Simulation summary

formula; symmetry; case; functional; remark; result; experiment
4H-carborundum; #186; +1.2% biaxial strain in the (0001) plane; DFT (PBE); without LO-TO splitting; highest optical phonon frequency at Γ 883 cm^-1; unstrained SiC (3-layer polytype, F-43m): highest zone-centre phonon 795 cm⁻¹ (Raman)
CaTi2PAs; #156; at 4 GPa; DFT (PBE); -; "cell parameter a 3.998 angstrom; c-axis lattice parameter 7.116 angstrom; D_calc 4.076 g/cm³; average nearest-neighbor distance 2.566 angstrom; mean distance between the Ti site and its first-shell neighbors 2.612 angstrom"; -
FeAg3; Pmm2; -; DFT (PBE); -; net spin moment 0.74 μB/atom; -
NaBiS2; R-3m; +1% uniaxial strain along [11-20]; PET-MAD-S 1.6 (machine-learned potential); -; "E(ε) − E(0) 0.546 meV/atom; stress along the uniaxial loading direction (positive for tension) 0.720 GPa"; -
Bi2Te2S; -; two-dimensional crystal, +4% biaxial strain in its plane; DFT (PBE); -; CBM effective mass 0.09 m_e; -
GeSi11; #8; -; Tersoff (force field); without LO-TO splitting; highest optical phonon frequency at Γ 531 cm^-1; -
NiTiO3 (nickel titanium trioxide); #161; -1% biaxial strain in the (0001) plane; r2SCAN meta-GGA; -; "maximum local spin moment 1.590 μ_B; E(ε) − E(0) 2.339 meV/atom; average in-plane stress (tensile positive) -3.501 GPa"; unstrained NiTiO3 (R-3): ordered moment 2.25 μB (for Ni)
CaTi2Ga2; #129; on the lattice of CaTi2Pb2; DFT (PBEsol); -; "average nearest-neighbor distance 2.914 angstrom; mean distance between the Ga site and its first-shell neighbors 2.919 angstrom"; -
Si5C3; Pm; +1% uniaxial strain along [100]; PET-MAD-S 1.6 (machine-learned potential); -; V/N 12.7 Å3/atom; -
3R-molybdenum(IV) selenide; -; +0.75% biaxial strain in the (0001) plane; PBE+D3(BJ); -; theoretical bandgap energy 0.71 eV; MoSe2 (R3m): optical gap 1.54 eV (nanostructure, 1 layer, photoluminescence)
HgClI; #115; +4.5% shear strain between [100] and [001]; PBE+D3(BJ); -; "average nearest-neighbor distance 2.661 angstrom; shortest Hg–neighbor distance in the first coordination shell 2.497 angstrom; d_max from Hg to its first coordination shell 2.863 angstrom"; -
CoCrO4 (cobaltous chromate); #63; -; DFT (PBE); -; V/N 11.8 Å3/atom; volume 11.92 Å³/atom (diffraction)
In4N3As; Amm2; -2% biaxial strain in the (010) plane; DFT (PBE); -; "d_max from As to its first coordination shell 2.528 angstrom; out-of-plane strain ε⊥ for the (010) orientation 1.775 %"; -
ordered WSe0.5Te1.5; #164; -; HSE06@PBE; -; theoretical bandgap energy 0.81 eV; -
Ba2GaPO6; #25; -; r2SCAN meta-GGA; -; theoretical Eg^dir 1.962 eV; -
In2B2P3As; #6; -; DFT (PBE); doubtful: it includes the strain energy of another functional's geometry; enthalpy of formation 0.22 eV per atom; -
Ge2ZrTiO6; #160; -; DFT-LDA; doubtful: it includes the strain energy of another functional's geometry; structural energy difference relative to the Pmm2 form -114.1 meV/atom; -
CdSn5O6; Pmm2; -; DFT-LDA; -; enthalpy of formation -1.44 eV per atom; -
Ni5TlF12; Cmmm; -; PBE+U; -; V/N 12.7 Å3/atom; -
L21 CrCo2Al; -; +2.4% biaxial strain in the (001) plane, other dimensions held; DFT (PBEsol); doubtful; E(ε) − E(0) 17.95 meV/atom; -
ordered In0.5Ga0.5S; #187; -; PBE+D3; -; "hole effective mass (harmonic mean over directions) 0.328 m_e; polycrystalline shear modulus in the Voigt-Reuss-Hill approximation 19.66 GPa; modulus of elasticity (Hill average) 48.88 GPa; elastic tensor component C11 89.82 GPa; elastic tensor component C12 26.97 GPa"; -
PbSbAsO6; P312; +2% biaxial strain in the (0001) plane, other dimensions held; DFT (PBE); -; "E(ε) − E(0) 10.65 meV/atom; average in-plane stress (tensile positive) 6.119 GPa"; -
CoFe2Ni; #25; on the lattice of CoPd2Ni; DFT (PBE); -; "density of states within about 0.2 eV of the Fermi energy 1.315 states/eV per atom; spin polarisation near the Fermi level -74.12 %; maximum local spin moment 2.823 μ_B; polarization-averaged intraband plasma energy 5.552 eV; bulk resistivity × MFP, directional mean 8.858 10⁻¹⁶ Ω m²"; -
Mo3TiSe8; #25; -; PBE+D3(BJ); -; "D_calc 6.738 g/cm³; average nearest-neighbor distance 2.526 angstrom; cell parameter a 3.303 angstrom; b-axis lattice constant 12.54 angstrom; c-axis lattice parameter 5.756 angstrom; mean distance between the titanium site and the 6 closest atoms 2.540 angstrom"; -
Sc2PCl2I; -; two-dimensional crystal, -3% biaxial strain in its plane; DFT (PBEsol); -; "E(ε) − E(0) 12.30 meV/atom; average in-plane stress (tensile positive) -2.763 N/m"; -
Ga6Se5S; -; sheet; SCAN; doubtful; hole effective mass (harmonic mean over directions) 3.277 m_e; -
cubic germanium(II) telluride; -; -; r²SCAN+rVV10; -; "cell parameter a 5.945 angstrom; D_calc 6.330 g/cm³; average nearest-neighbor distance 2.972 angstrom; minimum Ge–neighbor distance d_min 2.972 angstrom"; a = 6 Å (cubic rock-salt), density 6.14 g/cm³ (halite)
ordered Sn0.5Ge0.5O2; #65; +3% uniaxial strain along [001], other dimensions held; PET-MAD-S 1.6 (machine-learned potential); -; lowest zone-centre optic mode frequency (negative when imaginary) 155.4 cm^-1; -
SnGeSi2O8; Immm; -; PET-OMAD-S (machine-learned potential); -; V/N 9.3 Å3/atom; -
ordered Cd0.75Hg0.25Te; #6; -1.5% uniaxial strain along [010]; HSE06@PBE; -; theoretical Eg^dir 0.853 eV; Cd0.75Hg0.25Te (alloy, F-43m): optical gap 1.15 eV (film, electrodeposited as x = 0.72, annealed at 300 C with Hg loss, optical absorption)
B1 scandium(III) nitride; -; +3% biaxial strain in the (001) plane; DFT (PBEsol); -; "density of states within about 0.2 eV of the Fermi energy 0.027 states/eV per atom; E(ε) − E(0) 26.30 meV/atom; average in-plane stress (tensile positive) 11.89 GPa"; -
Hf; Fm-3m; -; DFT (PBE); -; V/N 22.6 Å3/atom; Hf (P63/mmc): volume 22.35 Å³/atom (diffraction)